Crystal	Symmetry	Case	Functional	Remark	Result	experiment
CuPd2Nb	P4/mmm	-	hybrid DFT (HSE06)	without LO-TO splitting	highest zone-center phonon 201 cm-1	-
V3B4	Immm	+1% uniaxial strain along [100]	DFT (PBEsol)	-	density of states within about 0.2 eV of the Fermi level 0.402 states/eV per atom; energy relative to the unstrained cell 1.564 meV/atom; uniaxial stress, positive in tension 5.970 GPa	-
Sn3HfO8	P-4m2	at 2.5 GPa	PET-MAD-S 1.6+D3(BJ) (machine-learned potential)	-	lowest optical phonon at the zone centre (negative if imaginary) 34.77 cm⁻¹	-
GaPd2Mn	Fm-3m	-	optPBE-vdW	-	lowest optical phonon at the zone centre (negative if imaginary) 115.2 cm⁻¹	-
BiAlCd2O6	R3	-	DFT (PBEsol)	without LO-TO splitting	highest zone-center phonon 637 cm-1	-
SnNbO4	P213	-	DFT (PBEsol)	-	volume 14.4 Å³/atom	-
ordered AlAs0.25Sb0.75	I-42m	-	PET-OMAD-S (machine-learned potential)	-	volume 27.4 Å³/atom	-
GaNi2Co	P4/mmm	-	HSEsol	-	lowest optical phonon at the zone centre (negative if imaginary) 184.7 cm⁻¹	-
Na2CN2	C2/m	-	DFT (LDA)	-	mean electronic relative permittivity 2.796; long-wavelength refractive index (mean over directions) 1.672	-
BiSbAlS4I	Cm	-	r2SCAN+D3(BJ)	-	formation energy -0.75 eV/atom	-
Cu3Au-type Pt3Mn	-	-1.6% biaxial strain in the (110) plane	r2SCAN+rVV10	-	magnetic moment 1.15 μB/atom	Pt3Mn (Pm-3m): net moment 1.01 μB/atom (give or take 0.08, on a bulk sample)
ordered Cd0.25Zn0.75Se0.75Te0.25	R3m	-	hybrid DFT (HSE06)	-	volume 26.0 Å³/atom	-
Nb2YK2CsO8	P-3m1	-	DFT (PBEsol)	-	shear modulus (Hill average) 26.47 GPa; Young's modulus (Hill average) 66.11 GPa; elastic constant C11 93.92 GPa; elastic constant C12 31.04 GPa; elastic constant C13 18.28 GPa; elastic constant C33 76.21 GPa	-
hexagonal perovskite NiBaO3	-	-1.5% biaxial strain in the (10-10) plane	DFT (r2SCAN)	-	static dielectric constant 23.4	-
V2ZrN3	P4/nmm	on the lattice of ZrTi2N3	mBEEF	-	calculated band gap 0.00 eV	-
ordered Cd0.25Hg0.25Zn0.5Se	R3m	-	SOGGA	-	formation energy -0.45 eV/atom	-
Au3Cr	Pm-3m	-	rVV10	-	magnetic moment 1.12 μB/atom	-
AlCuMo3Nb3	R3	-	DFT (PBEsol)	doubtful	resistivity at 300 K 147.8 μΩ cm	-
TiBaLi2O4	I-42m	-	MACE-MPA-0 (machine-learned potential)	-	volume 13.8 Å³/atom	-
Lu4SnC2Bi	P-6m2	-	HSEsol	without LO-TO splitting	highest zone-center phonon 522 cm-1	-
Zr3Cu2AuAl3	P-62m	-	DFT (r2SCAN)	-	volume 17.2 Å³/atom	-
NbTa2AsN2	Amm2	-	DFT (r2SCAN)	-	lowest optical phonon at the zone centre (negative if imaginary) 155.7 cm⁻¹	-
SrAl2As2	P63/mmc	-	TASK	-	electron effective mass 0.32 m_e	-
In3Li	I4/mmm	-	DFT (r2SCAN)	-	volume 23.0 Å³/atom	-